Task: estimate the DFT (PBEsol) result for Al4PAs3 (Pmm2).
Answer: conduction-band effective mass 0.30 m₀

Q: What does DFT (PBE) give for LaScAl2O6 (I-42m)?
A: The calculated Eg (direct) is 3.070 eV.

As measured, BN (F-43m) has a volume of 5.91 Å³/atom (diffraction).
Task: estimate the PBE+D2 result for BN (P-6m2).
Answer: atomic volume 8 Å^3/atom

Q: What does r2SCAN+rVV10 give for Pb2TiSnO6 (I4/m)?
A: The conduction-band effective mass is 0.37 m₀.

Task: estimate the DFT (LDA) result for SnGeSeTe (Pm) (+1.6% uniaxial strain along [010]).
Answer: calculated Eg (direct) 0.495 eV

Experimentally, CuGaTe2 (I-42d) has a formation enthalpy of -168.2 kJ/mol.
Q: What does DFT (PBE) give for CuGaTe2 (copper gallium telluride) (R3m)?
A: The ΔEf is -0.2 eV/atom.

Q: What does DFT (PBEsol) give for EuCa (P4/mmm) (remark: not the ground state)?
A: The atomic volume is 39 Å^3/atom.

Task: estimate the DFT (r2SCAN) result for Al4InN5 (R-3m).
Answer: calculated density 5.346 g/cm³, avg. NN distance rNN 2.064 Å, cell length a 2.941 Å, length of lattice vector c 36.41 Å and Al-site bond length averaged over the 6 nearest neighbours 2.050 Å

Task: estimate the DFT (r2SCAN) result for Zn2Hg3SeTe4 (Imm2).
Answer: ΔEf -0.3 eV/atom

Task: estimate the MACE-MPA-0 (machine-learned potential) result for Ga4AsSb3 (Cm) (at 0.5 GPa).
Answer: atomic volume 28 Å^3/atom

Task: estimate the DFT (PBE) result for MgSi2 (R-3m) (+1.6% uniaxial strain along [0001], other dimensions held).
Answer: density of states within about 0.2 eV of the Fermi energy 0.270 states/eV per atom and mean Fermi velocity ⟨vF⟩ 7.912 10⁵ m/s

Task: estimate the SevenNet-l3i5+D3(BJ) (machine-learned potential) result for ZnWO4 (P2/c) (+2% uniaxial strain along [010], other dimensions held).
Answer: strain energy Es 2.755 meV/atom and stress along the uniaxial loading direction (positive for tension) 3.789 GPa

Measurements on CuAlTe2 (chalcopyrite, I-42d) find a density of 5.5 g/cm³.
Task: estimate the DFT (PBE) result for CuAlTe2 (copper aluminum ditelluride) (R-3m).
Answer: calculated density 6.319 g/cm³, avg. NN distance rNN 2.825 Å, cell length a 4.009 Å, length of lattice vector c 19.59 Å and Al-site bond length averaged over the 6 nearest neighbours 2.846 Å

Q: What does DFT (PBEsol) give for HfO2 (P42/mnm) (on the lattice of IrO2)?
A: The avg. NN distance rNN is 1.943 Å and the Hf-site bond length averaged over the 6 nearest neighbours is 1.978 Å.

Q: What does DFT (PBE) give for SnGe2SiO8 (Pmmm) (-1.5% biaxial strain in the (001) plane)?
A: The strain energy Es is 9.851 meV/atom and the average in-plane normal stress (+ tensile, − compressive) is -10.31 GPa.

Q: What does DFT (PBEsol) give for MoSiC2 (P3m1) (+2.4% biaxial strain in the (0001) plane)?
A: The density of states within about 0.2 eV of the Fermi energy is 0.319 states/eV per atom and the mean Fermi velocity ⟨vF⟩ is 3.301 10⁵ m/s.